r²SCAN gives La2Pt8NiPd [P-6m2] a DOS within ~0.4 eV of E_F of 0.696 states/eV per atom.
GGA-PBEsol predicts that CoCr2Se4 [C2/m, No. 12] (-1.5% biaxial strain in the (001) plane) has a unit-cell parameter a of 12.15 Å, a lattice parameter b of 3.543 Å, a lattice constant c of 6.150 Å, a density ρ of 6.795 g/cm^3, an avg. NN distance r_NN of 2.418 Å and a shortest center-to-vertex distance in the Se coordination polyhedron of 2.403 Å.
rev-vdW-DF2 gives manganese tribromide [R-3, No. 148] (spins ferromagnetic) a theoretical VBM–CBM gap of 0.00 eV.
WC gives Zr2NbB4 [Immm, No. 71] a theoretical VBM–CBM gap of 0.00 eV.
OFR2 predicts that V2Mn [I4/mmm, No. 139] has an E_form of -0.26 eV atom⁻¹.
WC gives Ni5Cu3 [R-3m, No. 166] (remark: doubtful) a net magnetization of 0.21 μ_B/atom.
LDA gives diphosphorus trioxide [R3m, No. 160] (remark: doubtful: it relaxed to a cell whose proportions differ from the given one's by over 8%) a mean atomic volume of 15.9 Å³/atom. In experiments on P2O3 (P21/m), the volume is 16.60 Å³/atom (diffraction).
r2SCAN+D3(BJ) predicts that Mo2SSe3 [P3m1] has a mean atomic volume of 19.8 Å³/atom.